crystal, symmetry, system, theory, remark, result, experiment
SnPtS4, "C2/m, monoclinic", "free-standing 2D crystal, 4 monolayers", DFT (LDA), -, ionization potential 6.13 eV, -
HfSnS4, Pc, -, AM05, doubtful: the gap is so narrow that the bands may be inverted, electron effective mass m* 0.50 mₑ, -
B2 AgY, -, -, DFT (LDA), -, density of states within about 0.4 eV of the Fermi energy 0.889 states/eV per atom, -
HfZrSi2O8, "I-4, tetragonal", "neutral Hf-on-Si antisite (site 2 of 2), 24-atom cell, chemical potentials of the pure elements", PW91, doubtful: it includes the strain energy of another functional's geometry, E_f -1.33 eV, -
trirutile MgBi2O6, -, -, SevenNet-l3i5 (machine-learned potential), -, C44 50.09 GPa; Poisson's ratio (Hill) 0.301, -
Cr3TaCN3, "P3m1, trigonal", -, DFT-PBE, -, density of states within about 0.2 eV of the Fermi energy 0.403 states/eV per atom, -
CuInHfO4, "Imma, orthorhombic", -, DFT (LDA), doubtful: a reported test of magnetic order or of stability may not show what is said of it, calculated E_gap 0.54 eV, -
YInSc4Al4N10, "P-1, triclinic", -, optB88-vdW, -, electron effective mass m* 0.45 mₑ, -
SnSi5Ge6, "Pm, monoclinic", "P-on-Ge substitution (site 1 of 6), 1 of 12 replaced", DFT-r2SCAN, -, a-axis length 6.911 Å; b-axis length 3.982 Å; c 9.678 Å; mean distance between the dopant and its 4 nearest neighbours 2.381 Å; relative change in mean atomic volume -0.945 %, -
NbSe2, P63/mmc, "sheet, 2 layers", DFT-r2SCAN, -, vacuum work function 5.72 eV, NbSe2 (P63/mmc): work function 5.9 eV
wurtzite CdTe, P63mc, -, DFT-PBEsol, -, "calculated direct gap Eg,dir 0.660 eV", "CdTe (P63mc): band gap 1.47 eV (film, UV-Vis absorption)"
WC-type NbN, P-6m2, -, DFT (LDA), -, calculated E_gap 0.00 eV, "NbN (δ, cubic, Fm-3m): band gap 0 eV (a metal, no gap)"
Y2Pd2Pb, P4/mbm, "(100) surface, 11.6 Å film", DFT-PBEsol, -, γ_surf 1.31 J/m2, -
In3GaSe3S, P3m1, "I substituting for Se (site 1 of 3), 1 in 12", PBE+D3, doubtful: it includes the strain energy of another functional's geometry, energy of substitution 0.79 eV, -
Sr2HfTiO6, "P4/mmm, tetragonal", -, SevenNet-l3i5 (machine-learned potential), -, E_form -3.24 eV/atom, -
α-cristobalite SiO2, "P41212, tetragonal", "(001) slab, 5.3 Å thin film", HSE06@PBE, -, EA 4.30 eV, SiO2 (phase not stated): electron affinity 0.9 eV
α-Sn, -, "(001) slab, hydrogen-terminated film, 16.3 Å thick", DFT-PBE, doubtful, vacuum work function 4.51 eV, -
Fe3NiP2, Pmn21, "(100) surface, 7.0 Å film", DFT-r2SCAN, doubtful: it includes the strain energy of another functional's geometry, γ_surf 1.83 J/m2, -
MgO, "F-43m, cubic", "(110) slab, 8.2 Å thin film", DFT-PBE, -, mean nearest-neighbor separation 1.940 Å; slab thickness between the outermost nuclei 6.419 Å; shortest interatomic distance d_min 1.885 Å, -
Ge3Si3N8, "P-6, hexagonal", "neutral Si vacancy, simulation box of 42 atoms", DFT-PBEsol, -, M_tot per cell 4 μ_B; max. atomic spin moment ms 0.649 μ_B, -
AlPb, "P4/mmm, tetragonal", -, PET-MAD-S 1.6 (machine-learned potential), -, average volume per atom 24.3 Å³ per atom, -
H4MgMnO4, -, free-standing 2D crystal, DFT (LDA), not the ground state, calculated E_gap 0.93 eV, -
Ta2O5, "Cmmm, orthorhombic", "(010) slab, 6.5 Å thin film", DFT-r2SCAN, -, "calculated direct gap Eg,dir 3.439 eV", "bulk Ta2O5 (Amm2): band gap 4.0 eV (powder, diffuse reflectance)"
Sn3SiS8, -, "Bi-on-Sn substitution (site 2 of 2) in a sheet, 1 of 6 replaced", optB86b-vdW, doubtful: it includes the strain energy of another functional's geometry, energy of substitution 1.27 eV, -
rutile TiO2, "P42/mnm, tetragonal", "(001) slab, 4.4 Å thin film", revPBE, -, EA 3.80 eV, "TiO2 (rutile, P42/mnm): electron affinity 3.9 eV (approximate)"
CuBiOTe, "P4/nmm, tetragonal", "(100) slab, 8.0 Å thin film", DFT-PBEsol, doubtful: the gap is so narrow that the bands may be crossed or inverted, calculated E_gap 0.08 eV, bulk CuBiOTe (P4/nmm): band gap 0.4 eV (approximate value)
Al2O3, "R-3, rhombohedral", "(11-20) slab, 4.8 Å thin film", DFT-PBE, -, EA 3.40 eV, Al2O3 (amorphous): electron affinity 3 eV
WMoS2Se2, "Cm, monoclinic", "neutral S-on-W antisite, 36-atom cell, chemical potentials of the pure elements", DFT-PBE, doubtful: it includes the strain energy of another functional's geometry, E_f 6.28 eV, -
In4TeSeS2, "Cm, monoclinic", -, PET-OMAD-S+D3(BJ) (machine-learned potential), -, wavenumber of the lowest-lying optical phonon at the Brillouin zone centre (negative if imaginary) 31.22 cm^-1, -
CoNiSi4, "P4/mmm, tetragonal", "neutral Si interstitial, simulation box of 24 atoms", DFT-PBE, -, density of states within about 0.4 eV of the Fermi energy 0.269 states/eV per atom, -
face-centered cubic La, -, "(001) slab, 10.3 Å thin film", DFT (LDA), doubtful, density of states within about 0.2 eV of the Fermi energy 1.879 states/eV per atom, -
CdMgO2, "P3m1, trigonal", -, DFT-PBE, -, a-axis length 3.439 Å; c 5.679 Å, -